Computed values

- TaNbS5 (Pm): DFT (PBEsol) density of states within about 0.2 eV of the Fermi energy 0.577 states/eV per atom
- FePtNi2 (R-3m): r2SCAN+rVV10 net magnetic moment μ 1.16 μB per atom
- TiO (P63/mmc): DFT (PBEsol) cell volume per atom 9.4 Å^3/atom; vs experimental value: TiO (Fm-3m): volume 9.89 Å³/atom (diffraction)
- LuYAl2O6 (R32): DFT (PBE) lattice constant a 5.279 Å, c 12.68 Å, mass per unit volume 6.734 g cm⁻³, average nearest-neighbour interatomic distance 1.964 Å
- fluorite-type NiSi2: DFT (r2SCAN) density of states within about 0.2 eV of the Fermi energy 0.272 states/eV per atom, mean Fermi speed 7.218 10⁵ m/s
- Sc2CuGeN4 (P-6m2): PET-OMAD-S (machine-learned potential) formation energy -0.62 eV atom⁻¹
- InAlAsSb (P3m1): DFT (PBE) formation energy -0.18 eV atom⁻¹
- BiInSb4Te9, freestanding sheet, +1.6% biaxial strain in its plane: HSE06@PBE (remark: doubtful) EA 4.44 eV